First-principles data

r2SCAN+rVV10 run on Tl8Ba (I4/mmm, No. 139), (22-1) face finished: specific surface energy = 0.6 J/m2
r²SCAN run on Ba2NiWO6 (Fm-3m) finished: calculated smallest valence-to-conduction band separation at the same k-point = 3.06 eV; vs observed: band gap 3.2 eV (powder, UV-visible diffuse reflectance)
r²SCAN run on GaAu2Ca (Pnma, No. 62) finished: incompressibility = 78 GPa
r²SCAN run on Al2CaSe2S2 (Cccm, No. 66) finished: mass density = 3.16 g/cm^3, energy above the convex hull of competing phases = 15 meV atom⁻¹, cohesive energy per atom = 4.40 eV/atom
r2SCAN+rVV10 run on AgHg2BSe4 (I-4), (110) surface, slab: large finished: E_ads of H2O (this calculation's functional) = -0.68 eV
r²SCAN run on TiWP2 (Imm2) finished: mean atomic volume = 15 Å³/atom
r2SCAN+U run on VGaO3 (P-1, No. 2) finished: ΔH_f = -2.4 eV/atom
r²SCAN run on Rh2Ru3FeTi2B2 (P2/m, No. 10), (001) face finished: E_ad of H using r²SCAN = -0.954 eV
r²SCAN run on Tc2NbAs (Fm-3m, No. 225) finished: G = 50 GPa, elastic modulus = 140 GPa
r²SCAN run on BiLa3O6 (I213, No. 199) finished: weighted surface energy of the Wulff shape = 0.69 J/m2, flatness of the minimum-surface-energy crystal shape = 1, elongation of the equilibrium crystal shape = 1, particle sphericity from the Wulff construction = 0.909, 5 nm particle formation energy = -2.959 eV/atom
r2SCAN+rVV10 run on Ta3SiTe6 (Pnma, No. 62) finished: net magnetization = 0.0 Bohr magnetons per atom
the study of adsorption in BEEF-vdW (on RPBE's structures) run on Rh4Tm5Ge10 (P4/mbm, No. 127), (221) face finished: Bayesian error estimate σ for the adsorption energy of hydrogen (BEEF-vdW) = 0.07 eV, BEEF-vdW uncertainty in the adsorption energy of CO = 0.13 eV, σ_BEEF-vdW(ΔE_ads(H) − ΔE_ads(CO)) = 0.10 eV
an estimate of Ce³⁺'s light (PBEsol ΔSCF and a learned potential's force constants, scaled to measurement) run on HfCa3Si2O9 (P21/c, No. 14) finished: estimated E_em (Ce³⁺, 5d→4f) = 3.17 eV
r²SCAN run on GeSCl2 (Pnna, No. 52) finished: mean atomic volume = 31 Å³/atom
r²SCAN run on V72CrGe23N24 (Fmm2) (remark: the magnetic order is undecided) finished: max. atomic moment = 2.03 Bohr magnetons, magnetization = 0.01 T, magnitude of the spin polarisation P at the Fermi energy = 4 %
r²SCAN run on LiAlTiO4 (P4322) finished: G = 92 GPa, elastic modulus = 230 GPa
r²SCAN run on GaSrGe (P63/mmc, No. 194), (10-14) face finished: work function Φ = 3.4 eV
r²SCAN run on Pd3S2 (R32, No. 155) finished: incompressibility = 113 GPa
r2SCAN+rVV10 run on orthorhombic perovskite SnSrO3 (Pnma, No. 62) finished: mean atomic volume = 13 Å³/atom; vs observed: volume 13.13 Å³/atom (diffraction)
r²SCAN run on Zr3SnO8 (P-1), (010) surface finished: specific surface energy = 1.3 J/m2
a fit to the RPA's screening (on r2SCAN's bands) run on SbAsO4 (P21/m, No. 11) finished: range-separation parameter μ = 1.31 Å⁻¹
HSEsol run on Zn16Hg8Mg7SrSe32 (P-42m, No. 111) finished: net magnetization = 0.0 Bohr magnetons per atom
r²SCAN run on sillenite-type Bi12SiO20 finished: net magnetization = 0.0 Bohr magnetons per atom
the study of a defect in HSE06 (with r2SCAN's lattice and size correction) run on ordered CuAlSe1.5S0.5 (C2, No. 5), Ni_i finished: donor ionisation energy E_C − E_D calculated with HSE06 = 1.39 eV, deepest defect level from the nearest band edge (HSE06) = 1.12 eV